At the DFT-HSE06 level, LiAg₇Al₈O₁₆ [#187] shows a volume per atom of 10.9 Å³ per atom.
At the DFT-r2SCAN level, LaPtIn [#189] shows a volume per atom of 24.0 Å³ per atom.
At the DFT-r2SCAN level, LaCCl [#12] shows a volume per atom of 24.1 Å³ per atom.
At the r2SCAN+rVV10 level, Sc₂InTe [#194] shows a volume per atom of 25.2 Å³ per atom.
According to DFT-r2SCAN, CaCu5-type LaCu₅ has a volume per atom of 15.5 Å³ per atom.
At the DFT-HSE06 level, BaPb₄Zr₂Ti₃O₁₅ [#6] shows a volume per atom of 13.7 Å³ per atom.
According to DFT-r2SCAN, Mg₂OS [#59] has a volume per atom of 13.9 Å³ per atom.
According to r2SCAN0, Cs₂₄Pr₇LuO₂₄ [#8] has a volume per atom of 28.1 Å³ per atom.
At the r2SCAN+rVV10 level, Sr3Ni2Al9 [Immm] shows a volume per atom of 20.9 Å³ per atom.
According to DFT-r2SCAN, CuHgTe₂ [#122] has a volume per atom of 29.5 Å³ per atom.
At the DFT-r2SCAN level, Ti6BeTe2 [P-62m] shows a volume per atom of 17.3 Å³ per atom.
At the r2SCAN+U level, Ba2Fe6O11 [Pnnm] shows a volume per atom of 14.1 Å³ per atom. When it is measured, the volume is 13.97 Å³/atom (diffraction).
At the r2SCAN+rVV10 level, Pd5Se4 [P21/c] shows a volume per atom of 18.5 Å³ per atom.
According to r2SCAN+rVV10, ordered HgTe₀.₂₅Se₀.₇₅ [#121] has a volume per atom of 30.4 Å³ per atom.
At the r2SCAN+rVV10 level, Ag₂CdSnTe₂Se₂ [#5] shows a volume per atom of 30.3 Å³ per atom.
According to DFT-r2SCAN, Dy₂CdTe₄ [#227] has a volume per atom of 35.5 Å³ per atom.
At the DFT-r2SCAN level, magnesium arsenate (Mg₃(AsO₄)₂) [#166] shows a volume per atom of 10.6 Å³ per atom.
At the r2SCAN+rVV10 level, MgSb₂Te₄ [#166] shows a volume per atom of 31.3 Å³ per atom.
According to DFT (LDA), ordered Hf₀.₅Zr₀.₅ [#187] has a volume per atom of 21.3 Å³ per atom.
At the DFT-r2SCAN level, AgHg₂GaS₄ [#82] shows a volume per atom of 23.7 Å³ per atom.
At the DFT-r2SCAN level, ordered Mg₀.₄Zn₀.₆ [#166] shows a volume per atom of 16.6 Å³ per atom.
At the DFT-r2SCAN level, ordered Mg₀.₈Cd₀.₂Ag [#123] shows a volume per atom of 18.1 Å³ per atom.
According to r2SCANh, chalcopyrite BeSnAs₂ has a volume per atom of 22.1 Å³ per atom.
According to DFT-r2SCAN, Sr4Al6O12Se [I-43m] has a volume per atom of 17.6 Å³ per atom.
According to DFT-r2SCAN, SrPb₂O₃ [#62] has a volume per atom of 21.0 Å³ per atom.
At the DFT-r2SCAN level, Sr₁₆Sc₃₁SbO₆₄ [#8] shows a volume per atom of 12.7 Å³ per atom.
According to r2SCANh, Ba₈Ca₈La₈Bi₇NbO₄₈ [#12] has a volume per atom of 15.2 Å³ per atom.
According to r2SCAN+U, inverse trirutile Cr₂WO₆ [#136] has a volume per atom of 10.4 Å³ per atom. As measured, it has a volume of 10.28 Å³/atom (diffraction).
At the DFT-r2SCAN level, UNiCuSi₂ [#119] shows a volume per atom of 15.3 Å³ per atom.
According to r2SCANh, LiCu₁₁(PO₄)₄ [#8] has a volume per atom of 11.4 Å³ per atom.
According to DFT-HSE06, Zn₃Te₂Se [#9] has a volume per atom of 26.9 Å³ per atom.
According to DFT-r2SCAN, Er₃InSe₂ [#71] has a volume per atom of 24.9 Å³ per atom.